{"formula": "Mg6AsP2Br3", "sg": "R32, No. 155", "xc": "PET-OMAD-S (machine-learned potential)", "shear modulus (Hill average) [GPa]": 15.36, "Young's modulus (Hill average) [GPa]": 41.31, "highest zone-centre vibration of the computed cell [cm⁻¹]": 295.6, "energy of mixing from Mg2PBr and Mg2AsBr in the P-6m2 structure [meV/atom]": -0.962, "Poisson's ratio (Hill average)": 0.345}
{"formula": "SnPbSrBa5O2", "sg": "P4/mmm, No. 123", "xc": "SevenNet-0+D3(BJ) (machine-learned potential)", "shear modulus (Hill average) [GPa]": 17.78, "Young's modulus (Hill average) [GPa]": 46.89, "elastic constant C11 [GPa]": 66.81, "elastic constant C12 [GPa]": 30.16, "elastic constant C13 [GPa]": 32.72, "elastic constant C33 [GPa]": 62.37}
{"formula": "Cd2InSbS4Br2", "sg": "Cm", "xc": "PET-MAD-S 1.6 (machine-learned potential)", "shear modulus (Hill average) [GPa]": 11.52, "Young's modulus (Hill average) [GPa]": 30.46, "highest zone-centre vibration of the computed cell [cm⁻¹]": 332.6, "Poisson's ratio (Hill average)": 0.322, "longitudinal speed of sound in a polycrystal [km/s]": 3.084, "transverse speed of sound in a polycrystal [km/s]": 1.580}
{"formula": "SnCa2P2Cl2", "sg": "Pm, No. 6", "xc": "LDA", "shear modulus (Hill average) [GPa]": 14.13, "Young's modulus (Hill average) [GPa]": 37.49}
{"formula": "Ni2PdCo2", "sg": "I4mm, No. 107", "xc": "EAM (force field)", "shear modulus (Hill average) [GPa]": 60.87, "Young's modulus (Hill average) [GPa]": 162.9, "elastic constant C11 [GPa]": 268.5, "elastic constant C12 [GPa]": 91.67, "elastic constant C13 [GPa]": 148.4, "elastic constant C33 [GPa]": 197.8}
{"formula": "AlTiPr2O6", "sg": "R-3, No. 148", "xc": "PBE", "shear modulus (Hill average) [GPa]": 68.12, "Young's modulus (Hill average) [GPa]": 178.0, "highest zone-centre vibration of the computed cell [cm⁻¹]": 729.7, "largest spin moment on one atom [μB]": 2.126, "energy of mixing from PrTiO3 and PrAlO3 in the R-3c structure [meV/atom]": 7.296, "Poisson's ratio (Hill average)": 0.306}
{"formula": "PbCdSe2", "sg": "P4/mmm, No. 123", "xc": "PET-OMAD-S (machine-learned potential)", "shear modulus (Hill average) [GPa]": 25.24, "Young's modulus (Hill average) [GPa]": 65.81, "energy of mixing from PbSe and CdSe in the Fm-3m structure [meV/atom]": 51.18, "Poisson's ratio (Hill average)": 0.304, "longitudinal speed of sound in a polycrystal [km/s]": 3.393, "transverse speed of sound in a polycrystal [km/s]": 1.802}
{"formula": "c-boron phosphide", "expt.": "shear modulus = 136 GPa, Young's modulus = 324 GPa, C11 = 354 GPa (single crystal, picosecond interferometry at room temperature), C12 = 100 GPa (293 K), C44 = 160 GPa (zincblende, 298 K, Brillouin scattering), Poisson's ratio = 0.19", "xc": "SevenNet-0 (machine-learned potential)", "shear modulus (Hill average) [GPa]": 69.33, "Young's modulus (Hill average) [GPa]": 184.9, "elastic constant C11 [GPa]": 248.4, "elastic constant C12 [GPa]": 153.0, "elastic constant C44 [GPa]": 89.09, "Poisson's ratio (Hill average)": 0.333}